DFT results

## Na2BaHgSb2 [P3m1, No. 156]
r2SCAN results
volume per atom: 30.0 Å3/atom

## PbLaSbO6 [P312, No. 149]
r2SCAN results
volume per atom: 14.9 Å3/atom

## Zr2TiAlH [P4/mmm, No. 123]
r2SCAN results
volume per atom: 15.9 Å3/atom

## KMg2Zn2As3 [R-3m, No. 166]
r2SCAN results
volume per atom: 23.4 Å3/atom

## CdInGaSe4 [I-4, No. 82]
r2SCAN results
volume per atom: 27.5 Å3/atom

## NiMn4S5 [I4/m, No. 87]
r²SCAN+rVV10 results
volume per atom: 16.3 Å3/atom

## Li2BaGeSe4 [I-42m]
r2SCAN results
volume per atom: 25.9 Å3/atom

## LiSbS2 [C2/c, No. 15]
r2SCAN results
volume per atom: 21.6 Å3/atom

## InGa3SeS3 [P3m1, No. 156]
rev-vdW-DF2 results
volume per atom: 23.9 Å3/atom

## TlPb6S7 [P-1, No. 2]
r2SCAN results
volume per atom: 26.6 Å3/atom

## InC2N3 [Pm, No. 6]
optB86b-vdW results
volume per atom: 16.6 Å3/atom

## bismuth tellurium iodide [Pnma, No. 62]
r²SCAN+rVV10 results
volume per atom: 37.3 Å3/atom

## InSnTe [R-3m, No. 166]
r²SCAN+rVV10 results
volume per atom: 35.9 Å3/atom

## magnesium scandium sulfide [Imma, No. 74]
HSE06 results
volume per atom: 20.2 Å3/atom
measured: MgSc2S4 (Fd-3m): volume 21.43 Å³/atom (diffraction)

## zincblende zinc monoselenide
HSE06 results
volume per atom: 23.2 Å3/atom
measured: volume 22.76 Å³/atom (diffraction)

## Na2Sr3 [P63/mmc]
r2SCAN results
volume per atom: 50.9 Å3/atom

## KNa3Cl4 [Pm-3m, No. 221]
r2SCAN results
volume per atom: 25.0 Å3/atom

## K4In13Bi10 [I-43m]
r²SCAN+rVV10 results
volume per atom: 36.2 Å3/atom

## GaZrF7 [Cmme]
r2SCAN results
volume per atom: 11.9 Å3/atom

## Au2TlPb3 [P-4m2, No. 115]
r2SCAN results
volume per atom: 28.0 Å3/atom

## Mg(OH)2 [P41212]
r2SCAN results
volume per atom: 7.4 Å3/atom
measured: Mg(OH)2 (P-3m1): volume 8.20 Å³/atom (diffraction)

## thorium brannerite (ThTi2O6)
HSE06 results
volume per atom: 12.8 Å3/atom
measured: volume 12.86 Å³/atom (diffraction)

## AgPbBiF8 [I-4]
r2SCAN results
volume per atom: 15.6 Å3/atom

## La2MgSi2I2 [Immm, No. 71]
r²SCAN+rVV10 results
volume per atom: 28.9 Å3/atom

## Hg2MoTe2O8 [C2/c, No. 15]
HSE06 results
volume per atom: 24.9 Å3/atom

## La5Ge3P [P6_3/mcm, No. 193]
r²SCAN+rVV10 results
volume per atom: 28.9 Å3/atom

## BeV2O6 [C2/c, No. 15]
r²SCAN+rVV10 results
volume per atom: 13.1 Å3/atom

## HgZn(AsO4)(OH) [Pnma, No. 62]
r²SCAN+rVV10 results
volume per atom: 11.4 Å3/atom
measured: volume 11.56 Å³/atom (295 K, diffraction)

## tripotassium orthovanadate [Pmn2_1, No. 31]
r2SCAN results
volume per atom: 20.1 Å3/atom
measured: K3VO4 (I-42m): volume 17.82 Å³/atom (diffraction)

## LiCa3N [P63/mmc]
r²SCAN+rVV10 results
volume per atom: 27.7 Å3/atom

## Li2Pd [I4/mcm, No. 140]
r2SCAN results
volume per atom: 16.4 Å3/atom
measured: Li2Pd (P6/mmm): volume 14.02 Å³/atom (diffraction)

## germanium(II) selenide [R-3m, No. 166]
r²SCAN+rVV10 results
volume per atom: 23.7 Å3/atom
measured: GeSe (Pnma): volume 22.57 Å³/atom (diffraction)